Simulation summary

| Compound | Symmetry | Case | Method | Result | experiment |
|---|---|---|---|---|---|
| trigonal BiSbTe₂ | P3m1 | - | PBE+D3(BJ) | length of lattice vector a 4.358 Å; c 23.63 Å; crystal density 7.510 g/cm^3; average nearest-neighbour interatomic distance 3.059 Å | - |
| Gd2SiMoO8 | I-4 | -1.5% biaxial strain in the (001) plane | GGA-PBEsol | length of lattice vector a 4.989 Å; c 11.21 Å; crystal density 6.742 g/cm^3; average nearest-neighbour interatomic distance 1.820 Å; minimum distance from O to its nearest neighbors 1.666 Å; maximum first-shell bond length around oxygen 1.775 Å | - |
| Hf3ZrN2 | Imma | - | GGA-PBE | V/N 15.7 A^3/atom | - |
| rhombohedral Ge₄SnSeTe₄ | R3m | - | PET-OMAD-S (machine-learned potential) | V/N 26.2 A^3/atom | - |
| Th2Sb2TeSe | P21/m | at 3 GPa | GGA-PBEsol | DOS near E_F (about ±0.4 eV) 0.538 states/eV per atom | - |
| monoclinic Y₂ScInN₄ | C2/m | +2.4% uniaxial strain along [001], other dimensions held | PET-MAD-S 1.6+D3(BJ) (machine-learned potential) | E(ε) − E(0) 7.332 meV/atom; uniaxial stress σ (positive in tension) 7.303 GPa | - |
| NiAs2 | Pa-3 | on the lattice of PtAs2 | GGA-PBE | DOS near E_F (about ±0.4 eV) 0.428 states/eV per atom | - |
| ZnSnO3 | R3c | +3% biaxial strain in the (0001) plane, other dimensions held | GGA-PBE | hole eff. mass (directional harmonic avg.) 3.361 m0; E(ε) − E(0) 24.80 meV/atom; mean in-plane stress σ_∥ (positive = tensile) 10.92 GPa | - |
| Ta₄SeTe | - | freestanding sheet | GGA-PBE | DOS near E_F (about ±0.2 eV) 0.723 states/eV per atom | - |
| tetragonal Ba₂VNbO₆ | P4/mmm | - | GGA-PBEsol | K_0 161 GPa | - |
| FeSb2 | Pnnm | started as Pnnm | PET-OMat-S (machine-learned potential) | V/N 20.4 A^3/atom | volume 20.32 Å³/atom (diffraction) |
| InGaAl2As2Sb2 | Fmm2 | - | GGA-PBE | V/N 28.2 A^3/atom | - |
| chromium triiodide | - | freestanding sheet | RPBE | max. atomic spin moment m_s 3.373 Bohr magnetons | - |
| In4As3Sb | Pmm2 | - | GFN1-xTB (tight binding) | V/N 29.6 A^3/atom | - |
| TiNbGe2Si2 | F222 | +1% uniaxial strain along [010] | PET-MAD-S 1.6 (machine-learned potential) | V/N 15.2 A^3/atom | - |
| Sb2S3 | - | sheet, +1% biaxial strain in its plane | BLYP+D3 | E(ε) − E(0) 0.958 meV/atom; average in-plane stress (tensile positive) 0.426 N/m | - |